DFT results

Crystal & Space group & System & experiment & Functional & Remark & Result \\
\hline
diphosphorus triselenide & P2$_1$/c & - & - & PBE+D3(BJ) & - & shortest center-to-vertex distance in the P coordination polyhedron 2.294 angstrom; first-shell P bond distance (max.) 2.347 angstrom \\
Sn$_7$Ge$_2$Si$_7$ & P3m1 & - & - & TPSS & doubtful: it includes the strain energy of another functional's geometry & E$_f$ 0.2 eV atom⁻¹ \\
cubic perovskite cesium calcium chloride & Pm-3m & - & - & r2SCAN & - & volume per atom 32 A^3/atom \\
intermetallic SrHg & Pm-3m & - & a = 3.93 Å (CsCl type) & PBEsol & - & lattice parameter a 3.920 angstrom; density 7.943 g/cc; mean nearest-neighbour distance 3.395 angstrom \\
zinc tin oxide (ZnSnO$_2$) & P4/nmm & - & - & r²SCAN+D3(BJ) & - & m$_h$* (harmonic average over directions) 0.651 m0 \\
silver dithionate & P2$_1$/m & - & - & PBE+D3(BJ) & - & computed minimum direct energy gap 1.466 eV \\
titanium tantalum aluminum carbide (TiTaAlC) & P-3m1 & biaxially strained by -3% in the (0001) plane & - & PBEsol & - & electronic density of states near the Fermi level (within about 0.2 eV) 0.287 states/eV per atom; energy relative to the unstrained structure 33.60 meV atom⁻¹; average in-plane normal stress (+ tensile, − compressive) -12.95 GPa \\
indium monoselenide & - & isolated sheet, in-plane uniaxial ε = +2.4%, ⊥ shortest lattice translation & - & PBE & - & ionisation energy 5.9 eV \\
RhCoAs & Pnma & +2.4% uniaxial strain along [010] & - & PBE & - & first-shell As bond distance (max.) 2.693 angstrom; mean strain normal to the load axis -0.820 % \\
lithium yttrium telluride (LiYTe$_2$) & R3m & - & - & PET-OMat-S (machine-learned potential) & - & C$_{44}$ 2.43 GPa; polycrystalline Poisson's ratio ν (Hill average) 0.398; longitudinal acoustic velocity (polycrystalline average) 2.515 km s⁻¹; v$_t$ (polycrystal) 1.034 km s⁻¹; elastic Debye temperature θ$_D$ 104.0 K \\
scandium indium nitride (ScInN$_2$) & P3m1 & - & - & PBE & - & lowest zone-centre optic mode frequency (negative when imaginary) 119.2 cm^-1; average ε$_∞$ 6.964 \\
Mo$_2$S$_2$SeTe & P3m1 & uniaxial strain ∥ [11-20]: +2% & - & PBE+D3(BJ) & - & energy relative to the unstrained structure 4.016 meV atom⁻¹; uniaxial stress (tension positive) 3.400 GPa \\
intermetallic PdPtNi$_2$ & Pmm2 & - & - & PBE & - & volume per atom 13 A^3/atom \\
intermetallic NiCu & C2/m & - & - & PW91 & - & electronic density of states near the Fermi level (within about 0.2 eV) 1.084 states/eV per atom; mean carrier speed at the Fermi energy 2.376 10⁵ m/s; spin polarisation in the vicinity of the Fermi level -42.41 %; largest atomic spin magnetic moment 0.221 Bohr magnetons \\
germanium selenide & - & isolated sheet, ε$_{xx}$ = +2.25%, other strain components zero, x ∥ shortest lattice vector & - & PBE & without LO-TO splitting & top zone-centre optical mode 235 cm^-1 \\
4H-silicon carbide & P6$_3$mc & - & SiC (R3m): volume = 10.35 Å³/atom (diffraction) & PBEsol & - & volume per atom 10 A^3/atom \\
indium monosulfide & - & isolated sheet, constrained to the InSe lattice & - & HSE06 & - & computed minimum direct energy gap 2.956 eV \\
GeSi$_2$O$_6$ & C222 & - & - & HSE06@PBE & - & computed VBM–CBM gap 6.4 eV \\
silver nickel oxide (Ag$_2$Ni$_2$O$_3$) & P2$_1$2$_1$2$_1$ & - & - & PBE+U & - & lattice parameter a 6.217 angstrom; unit-cell edge length b 6.593 angstrom; unit cell dimension c 9.585 angstrom \\
Sn$_2$S$_3$Se & P3m1 & - & - & B3LYP & - & computed minimum direct energy gap 2.197 eV \\
ZrSiC$_2$ & P6$_3$mc & - & - & GLLB-SC & - & m$_h$* (harmonic average over directions) 0.782 m0 \\
zinc-blende ZnO & - & - & band gap = 3.27 eV (zinc blende) & HSE06@PBE & - & computed minimum direct energy gap 2.403 eV \\
cobalt aluminide & R-3m & biaxially strained by -2% in the (0001) plane & unstrained CoAl (Pm-3m): band gap = 0 eV (metallic, no gap) & LAK & - & computed VBM–CBM gap 0.0 eV \\
scandium tantalate & P-4m2 & - & - & PBEsol & without LO-TO splitting & top zone-centre optical mode 682 cm^-1 \\